compound & space group & system & experiment & theory & result \\
\hline
elemental silicon & - & pressurized to 1.5 GPa & Si (Fd-3m) at ambient pressure: shear modulus = 66.2 GPa, Young's modulus = 161 GPa (polycrystal); Si (diamond cubic, Fd-3m) at ambient pressure: C12 = 63.9 GPa (single crystal, 300 K, picosecond acoustics phonon imaging); Si (diamond structure, Fd-3m) at ambient pressure: C11 = 165.77 GPa (298 K); Si (diamond, Fd-3m) at ambient pressure: C44 = 79.6 GPa (single crystal, pure) & DFT-LDA & VRH shear modulus G 63.49 GPa; VRH Young's modulus 158.0 GPa; elastic constant C$_{11}$ 167.2 GPa; elastic constant C$_{12}$ 70.81 GPa; elastic constant C$_{44}$ 76.32 GPa \\
trigonal ordered CuIn$_{0.5}$Ga$_{0.5}$O$_{2}$ & P$\bar{3}$m1 & - & - & BLYP & VRH shear modulus G 36.57 GPa; VRH Young's modulus 98.86 GPa; elastic constant C$_{11}$ 142.3 GPa; elastic constant C$_{12}$ 69.48 GPa; elastic constant C$_{13}$ 78.87 GPa \\
FeCoMn2 & Fm-3m & - & - & PET-OMat-S (machine-learned potential) & VRH shear modulus G 96.41 GPa; VRH Young's modulus 237.4 GPa; elastic constant C$_{11}$ 233.5 GPa; elastic constant C$_{12}$ 104.0 GPa; elastic constant C$_{44}$ 125.9 GPa; polycrystalline Poisson's ratio ν (Hill average) 0.231 \\
SbNb2AsO10 & Pm & - & - & PET-OMAD-S (machine-learned potential) & VRH shear modulus G 47.08 GPa; VRH Young's modulus 120.9 GPa; polycrystalline Poisson's ratio ν (Hill average) 0.284; longitudinal sound velocity v$_{l}$ (polycrystalline) 5.654 km/s; S-wave velocity of the polycrystalline material 3.107 km/s; Θ$_{D}$ (elastic) 436.4 K \\
rhombohedral NbVC$_{2}$ (niobium vanadium carbide) & R3m & - & - & PET-OMAD-S (machine-learned potential) & VRH shear modulus G 57.27 GPa; VRH Young's modulus 157.1 GPa; elastic constant C$_{11}$ 292.1 GPa; elastic constant C$_{12}$ 176.2 GPa; elastic constant C$_{13}$ 153.6 GPa; elastic constant C$_{33}$ 284.2 GPa \\
AuInO2 & R-3m & on the lattice of AgInO2 & - & MACE-MPA-0 (machine-learned potential) & VRH shear modulus G 38.97 GPa; VRH Young's modulus 104.1 GPa; elastic constant C$_{11}$ 140.3 GPa; elastic constant C$_{12}$ 65.07 GPa; elastic constant C$_{13}$ 80.50 GPa; elastic constant C$_{33}$ 265.1 GPa \\
tetragonal ordered Sr$_{0.5}$Ca$_{0.5}$ZrO$_{3}$ & P4/mmm & - & - & rigid-ion Morse (force field) & VRH shear modulus G 98.65 GPa; VRH Young's modulus 251.0 GPa; elastic constant C$_{11}$ 414.9 GPa; elastic constant C$_{12}$ 68.58 GPa; elastic constant C$_{13}$ 67.54 GPa; elastic constant C$_{33}$ 415.5 GPa \\
trigonal TaWCrN$_{3}$ (tantalum tungsten chromium nitride) & P3m1 & - & - & MACE-MPA-0 (machine-learned potential) & VRH shear modulus G 120.9 GPa; VRH Young's modulus 317.9 GPa; elastic constant C$_{11}$ 477.7 GPa; elastic constant C$_{12}$ 200.5 GPa; elastic constant C$_{13}$ 178.1 GPa; elastic constant C$_{33}$ 511.2 GPa \\
CuPt-ordered Ga$_{0.5}$Al$_{0.5}$As & R3m & - & - & PET-OMat-S (machine-learned potential) & VRH shear modulus G 39.73 GPa; VRH Young's modulus 98.49 GPa; polycrystalline Poisson's ratio ν (Hill average) 0.240; empirical-model Hv 5.999 GPa; longitudinal sound velocity v$_{l}$ (polycrystalline) 5.180 km/s; S-wave velocity of the polycrystalline material 3.031 km/s \\
cubic Mo-Co compound MoCo$_{2}$ & Fd$\bar{3}$m & - & - & EAM (force field) & VRH shear modulus G 70.10 GPa; VRH Young's modulus 185.7 GPa; elastic constant C$_{11}$ 247.9 GPa; elastic constant C$_{12}$ 140.2 GPa; elastic constant C$_{44}$ 83.63 GPa \\
rock salt tin antimonide & - & - & - & PET-OMAD-S (machine-learned potential) & VRH shear modulus G 27.15 GPa; VRH Young's modulus 69.89 GPa; elastic constant C$_{11}$ 126.8 GPa; elastic constant C$_{12}$ 18.68 GPa; elastic constant C$_{44}$ 16.45 GPa; polycrystalline Poisson's ratio ν (Hill average) 0.287 \\
HfTiNb2N4 & P2/m & - & - & PET-MAD-S 1.6 (machine-learned potential) & VRH shear modulus G 117.2 GPa; VRH Young's modulus 303.6 GPa; polycrystalline Poisson's ratio ν (Hill average) 0.295; longitudinal sound velocity v$_{l}$ (polycrystalline) 6.662 km/s; S-wave velocity of the polycrystalline material 3.592 km/s; Θ$_{D}$ (elastic) 541.8 K \\